Computed values

r2SCAN gives YAl2GaN4 in #65 a hole mass (harmonic mean over directions) of 0.613 m_e. r2SCAN gives VFe4AlSi2 in #160 (uniaxial strain ε = -0.8% along [0001]) a volume of 11 Å³/atom. PBEsol gives Mg5CrNi2O8 in #123 an elastic constant C13 of 125.1 GPa, an elastic constant C33 of 273.3 GPa, an elastic constant C44 of 98.02 GPa, a Poisson's ratio (Hill average) of 0.275, a longitudinal speed of sound in a polycrystal of 7.956 km/s and a transverse speed of sound in a polycrystal of 4.432 km/s. r2SCAN gives orthorhombic LaMnO3 a lattice constant a of 5.545 Å, a lattice constant b of 7.823 Å, a lattice constant c of 5.544 Å, a density of 6.680 g/cm³ and a mean distance to the nearest neighbour of 2.075 Å. Experiment gives it a = 5.538, b = 5.748, c = 7.695 Å (orthorhombic perovskite, O' phase, 300 K, Pbnm setting, diffraction characterization, on the paper's own axes) and a density of 6.84 g/cm³. LDA gives tetradymite-type Bi2Te2Se in #166 (uniaxial strain ε = -0.75% along [1-100]) an energy relative to the unstrained cell of 0.321 meV/atom and a uniaxial stress, positive in tension of -0.437 GPa. r2SCAN gives HfO2 in #60 (uniaxial strain ε = +0.75% along [001]) a mean electron mass of 0.99 m_e. PBEsol predicts that K5PtAuO2 in #123 has a volume of 28 Å³/atom. MACE-MPA-0 (machine-learned potential) gives SiSe in #225 (remark: doubtful: it includes the strain energy of another functional's geometry) an energy relative to the Cmc21 structure of 354.5 meV/atom. PBEsol predicts that MgY2Zn2Cd2 in #2 (P-1 ordering, 29% unlike pairs) has a volume of 21 Å³/atom. HSE06 predicts that Sr3Ca3As4Sb2 in #189 has a computed smallest direct gap of 1.323 eV. r2SCAN predicts that Ba2In6Cd in P-3m1 (remark: without LO-TO splitting) has a top optical phonon of 134 cm-1. LDA gives 2H-TaS2 a density of states within about 0.2 eV of the Fermi level of 0.797 states/eV per atom. PET-OMAD-S (machine-learned potential) gives Pt7Pb in #225 a lowest optical phonon at the zone centre (negative if imaginary) of 69.55 cm⁻¹. HSE06+BSE predicts that CBr4 in #36 has a binding energy of the lowest direct exciton of 2.212 eV and an energy of the lowest bright exciton of 3.271 eV. WC predicts that Pb2NbO4 in I4/mmm has a density of states within about 0.2 eV of the Fermi level of 0.381 states/eV per atom. OFR2 gives Sb2B2P3As in #156 a computed band gap of 0.0 eV.